At the PBEsol level, tetragonal GaZn2AgO4 [#121] (at 8 GPa) shows a density of states within about 0.2 eV of the Fermi energy of 0.176 states/eV per atom. At the r2SCAN level, layered perovskite Nb2Sr2O7 [#36] (-2.4% uniaxial strain along [001]) (remark: doubtful) shows a reciprocal of the direction-averaged inverse hole effective mass of 2.553 m₀. At the HSE06 level, tetragonal B7N4P3 [#119] shows a volume per atom of 8.0 A^3/atom. At the HSE06 level, α-NbO2 [#88] (remark: without LO-TO splitting) shows a highest Γ-point phonon frequency of 835 cm^-1. At the PBEsol level, rhombohedral GaTlF6 [#148] shows an effective mass of electrons of 0.55 m₀. At the r²SCAN+rVV10 level, rhombohedral Fe3Cr5Mn3Si5 [#160] (remark: doubtful) shows a spin polarization near EF of 36.72 % and a maximum atom-resolved spin moment of 2.983 μB. According to HSE06, tetragonal Cr2AgScO8 [#119] has a formation enthalpy of -1.68 eV/atom. According to HSE06+D3, triclinic C18H16Cl2N4Pd [#2] (at 1 GPa) (remark: doubtful) has an effective mass of electrons of 8.76 m₀. According to HSE06, orthorhombic Ni2PtCo3Fe2 [#65] has a magnetization M of 1.72 μ_B/atom. At the r2SCAN level, rhombohedral Ga4AuSb [#166] shows a volume per atom of 21.9 A^3/atom. According to PBEsol, La2NiCuGe2 [P-6m2] has a formation enthalpy of -0.70 eV/atom. At the LDA level, trigonal W3MoSSe7 [#156] (remark: doubtful: it includes the strain energy of another functional's geometry) shows a formation enthalpy of -0.63 eV/atom. At the HSE06 level, tetragonal PbSiN2 [#122] (on the lattice of CaSiN2) shows a calculated min. direct gap of 1.613 eV. At the r2SCAN level, monoclinic Sn3Ag5 [#12] shows a volume per atom of 20.6 A^3/atom. At the PBEsol level, Na2BrI [Imma] shows a Debye temperature derived from elastic moduli of 184.0 K. According to MACE-MPA-0 (machine-learned potential), tetragonal GaLaO [#129] has a formation enthalpy of -2.12 eV/atom. At the SCAN+rVV10 level, tetragonal Sc2Sr2O5 [#123] (-3% uniaxial strain along [100], other dimensions held) shows an effective mass of electrons of 0.74 m₀. According to HSE12s, hexagonal ZrS [#189] has a density of states within about 0.2 eV of the Fermi energy of 0.209 states/eV per atom. According to LDA, cubic PbLi2Dy [#225] has a calculated band-gap energy of 0.00 eV. According to B3PW91, Pt4AsN7 [R3] has a calculated band-gap energy of 1.21 eV. According to rev-vdW-DF2, orthorhombic LuSe5 [#63] has a density of states within about 0.4 eV of the Fermi energy of 0.514 states/eV per atom. According to AM05, orthorhombic Ni7FeB4 [#35] (+4.5% shear strain between [001] and [010]) has a density of states within about 0.4 eV of the Fermi energy of 0.706 states/eV per atom, a spin polarization near EF of -10.92 % and a maximum atom-resolved spin moment of 1.606 μB. According to HSE06, orthorhombic Y2CsH7 [#65] has a calculated min. direct gap of 3.502 eV. At the rVV10 level, MnCoAl2 [P4/mmm] shows an orbital moment m_orb of the most strongly magnetic element of 0.022 μB. At the rSCAN level, tetragonal MgC2 [#136] (-0.75% biaxial strain in the (110) plane) shows an effective mass of electrons of 0.42 m₀. At the r2SCAN level, titanite-type CaSi2O5 shows a formation enthalpy of -3.15 eV/atom. In experiments on CaSi2O5 (P-1), the formation enthalpy is -2483 kJ/mol (by high-temperature oxide melt calorimetry). At the BLYP level, rhombohedral Ti2Co3S2 [#166] (on the lattice of Co3Sn2S2) shows a calculated band-gap energy of 0.00 eV. At the HSE06 level, monoclinic ScLuGe2O7 [#5] shows a calculated band-gap energy of 5.90 eV. At the r2SCAN level, orthorhombic Li3NaK8P4 [#44] shows a reciprocal of the direction-averaged inverse hole effective mass of 1.058 m₀. According to DD-RSH-CAM, orthorhombic CH2ClI [#33] has a calculated band-gap energy of 6.18 eV. At the HSE06 level, Sc2MoS [R-3m] shows a density of states within about 0.2 eV of the Fermi energy of 0.407 states/eV per atom, a spin polarization near EF of 10.43 % and a maximum atom-resolved spin moment of 0.892 μB. At the GFN1-xTB (tight binding) level, hexagonal MoW2Se6 [#187] (+0.75% biaxial strain in the (0001) plane) (remark: doubtful: it relaxed to a cell whose proportions differ from the given one's by over 8%) shows a reciprocal of the direction-averaged inverse hole effective mass of 0.732 m₀, an E(ε) − E(0) of 1.233 meV atom⁻¹ and an average in-plane stress (tensile positive) of 1.323 GPa.